Computed values

AgIn3 in P63/mmc was studied in PBEsol, where its volume equals 26.2 Å³/atom.
Within SevenNet-0 (machine-learned potential), Co4HfZrNi4 in Cmmm is found to have a lowest optical phonon at the zone centre (negative if imaginary) of -60.90 cm⁻¹.
Within SevenNet-l3i5 (machine-learned potential), CSiO4 in P-3m1 is found to have a volume of 14.1 Å³/atom.
Within LDA, Co2NiAg in Pmm2 is found to have a net magnetic moment of 0.96 μB/atom.
W3MoSe8 in Pmm2 was studied in optB88-vdW, where its theoretical band gap equals 0.88 eV.
β-Ge3N4 in P63/m ((0001)-plane biaxial strain: +2.4%) was studied in PW91, where its mean electron effective mass equals 0.21 m_e.
Be12Pt in I4/mmm was studied in LDA, where its volume equals 7.9 Å³/atom.
orthorhombic PtSi in Pnma (+1% biaxial strain in the (001) plane) was studied in PBEsol, where its volume equals 15.0 Å³/atom. As measured, unstrained PtSi (Pnma) has a volume of 14.95 Å³/atom (diffraction).
Within r2SCAN, Ga3PSb2 in Imm2 is found to have a theoretical smallest direct gap of 0.494 eV.
Within PBE, hcp Al in P63/mmc (-2.4% biaxial strain in the (0001) plane) (remark: without LO-TO splitting) is found to have a highest zone-center phonon frequency of 296 cm-1.
Within HSE06@PBE, NaNbS2 in P63/mmc (+3% (10-10) biaxial strain, out-of-plane dimension fixed) is found to have a theoretical smallest direct gap of 1.589 eV.
Hf4ZrW3C8 in Cm was studied in SevenNet-0 (machine-learned potential), where its shear modulus (Hill average) equals 98.25 GPa, its Young's modulus (Hill average) equals 262.9 GPa, its Poisson's ratio (Hill average) equals 0.338, its longitudinal speed of sound in a polycrystal equals 5.595 km/s, its transverse speed of sound in a polycrystal equals 2.770 km/s and its elastic Debye temperature equals 406.9 K.
Within LDA, Na2H2OTe in Pm is found to have a hole mass (harmonic mean over directions) of 0.665 m_e.
Within r2SCAN+D4, InGa3Se2S2 in P3m1 is found to have a mean electron effective mass of 0.17 m_e.
LaIr3Si2 in P6/mmm was studied in r2SCAN, where its volume equals 16.8 Å³/atom.
NaBiO3 in R3c (initialized in the R3c phase) was studied in SevenNet-0 (machine-learned potential), where its lowest optical phonon at the zone centre (negative if imaginary) equals 134.0 cm⁻¹.
InGa3N3As in P3m1 (uniaxially strained by +2.4% along [0001]) was studied in PET-OMAD-S (machine-learned potential), where its volume equals 15.1 Å³/atom.
Within LDA, In2PAs in P3m1 is found to have a volume of 25.8 Å³/atom.
Ba3SrSn4O12 in Pmm2 (uniaxially strained by +2.4% along [100]) was studied in MACE-MPA-0 (machine-learned potential), where its volume equals 14.6 Å³/atom.
Within PBEsol, a 2D slab of YBiTa2O4S4 is found to have a theoretical smallest direct gap of 1.735 eV.
Within PET-OMAD-S+D3(BJ) (machine-learned potential), 6H-CdI2 in P-3m1 (-3% biaxial strain in the (0001) plane) is found to have a volume of 31.2 Å³/atom. In experiments on unstrained CdI2 (P3m1), the volume is 35.47 Å³/atom (diffraction).
Within PBE, Nb2PAs in P-6m2 is found to have a density of states within about 0.2 eV of the Fermi level of 0.416 states/eV per atom and a mean Fermi velocity of 3.007 10⁵ m/s.
HfReS3Se in P3m1 (lattice parameters set to MoReS3Se values) was studied in r2SCAN+rVV10, where its theoretical band gap equals 0.00 eV.
Within PBE+D3(BJ), Al2Cu in P4/mmm (remark: doubtful: it includes the strain energy of another functional's geometry) is found to have a formation energy of 0.03 eV/atom. As measured, Al2Cu (I4/mcm) has a formation enthalpy of -9.75 kcal/mol (298 K).
Within r2SCAN+rVV10, CuSn2ZnO4 in P4mm (P = 8 GPa) is found to have a change in volume of -11.21 %.
Y3Mn2Si3 in Cmcm was studied in PBE, where its lattice constant a equals 4.147 Å, its lattice constant b equals 10.77 Å and its lattice constant c equals 13.80 Å.
SnSSe in P21/m was studied in GW (G₀W₀@PBE), where its theoretical band gap equals 1.17 eV. As measured, SnSSe (alloy, P-3m1) has a band gap of 1.59 eV (nanostructure, diffuse reflectance).
γ-VH2 was studied in PBEsol (remark: doubtful: the average over energy may be far from the value at the Fermi level itself, and can even change the other way), where its density of states within about 0.2 eV of the Fermi level equals 0.454 states/eV per atom.
Within LDA, FeCr2Se4 in C2/m ((010)-plane biaxial strain: +3%) is found to have a longest distance from Se to its first shell of neighbours of 2.620 Å and a strain normal to the (010) plane of -2.822 %.
Ge7C in P3m1 was studied in PET-MAD-S 1.6 (machine-learned potential), where its formation energy equals 0.35 eV/atom.
RuTiCN in P63mc (P = 2 GPa) was studied in PBEsol, where its theoretical band gap equals 0.00 eV.
Within MS2, Cr3Si in Fm-3m (+1% biaxial strain in the (110) plane) (remark: doubtful) is found to have a density of states within about 0.2 eV of the Fermi level of 0.410 states/eV per atom, a mean Fermi velocity of 3.205 10⁵ m/s, a spin polarisation near the Fermi level of -95.29 %, a largest spin moment on one atom of 1.670 μB, an energy relative to the unstrained cell of 2.886 meV/atom and a mean in-plane stress, positive in tension of 4.150 GPa.